| crystal | space group | system | method | cell volume per atom [A^3/atom] | lab value |
|---|---|---|---|---|---|
| trigonal AlB5N6 | P3m1 | at 2.5 GPa | GFN1-xTB (tight binding) | 6.7 | - |
| monoclinic NaO3 | P21 | -1% uniaxial strain along [001] | DFT (r2SCAN) | 13.0 | unstrained NaO3 (Imm2): volume = 13.33 Å³/atom (diffraction) |